Computed values

We ran PBEsol on sodium zinc arsenate (I-4) (-2% uniaxial strain parallel to [100]) and found that its calculated band-gap energy is 3.0 eV.
When Cu2 Mg1 Se1 Si1 Te3 (Cm) is calculated with PBEsol+U, the calculated band-gap energy is 1.0 eV.
When B3 magnesium telluride (+0.8% uniaxial strain parallel to [001]) is calculated with PET-OMat-S (machine-learned potential), the cell volume per atom is 35 Å3/atom. Measurements on unstrained MgTe (P63mc) find a volume of 33.00 Å³/atom (diffraction).
We ran HSE06 on Al1 As2 In2 P1 (Cm) and found that its cell volume per atom is 26 Å3/atom.
We ran MS0 on TiSi4C5 (I-4) (+1.2% biaxial strain in the (001) plane) and found that its cell volume per atom is 11 Å3/atom.
When Ag2 Au1 Mg3 Pd6 (C2/m) (ε_biax = +1.6% in the (001) plane, all other strains zero) is calculated with PBEsol, the lowest zone-center optical phonon frequency (negative if imaginary) is 55.57 cm^-1.
When NaScW2O8 (I-4) is calculated with r2SCAN0, the cell volume per atom is 11 Å3/atom.
We ran r2SCAN+rVV10 on Ge2S3Se (Pm) (+2% biaxial strain in the (100) plane, other dimensions held) and found that its mean nearest-neighbor separation is 2.447 angstrom, its shortest center-to-vertex distance in the Ge coordination polyhedron is 2.415 angstrom and its distance from Ge to its farthest first-shell neighbor is 2.546 angstrom.
We ran PBEsol on P1 V1 Zr1 (I4/mmm) (remark: without LO-TO splitting) and found that its highest-frequency Γ mode without LO–TO splitting is 383 cm^-1.
We ran PBEsol on Ir3 Ti1 (P63/mmc) and found that its room-temperature resistivity is 36 micro-ohm cm.
When Ba3 Mg1 O1 (Pm-3m) (ε_biax = +2% in the (001) plane, all other strains zero) is calculated with PBEsol (remark: without LO-TO splitting), the highest-frequency Γ mode without LO–TO splitting is 133 cm^-1.
When strontium peroxide (Cmcm) is calculated with GW (G₀W₀@HSE06), the calculated Eg (direct) is 6.223 eV.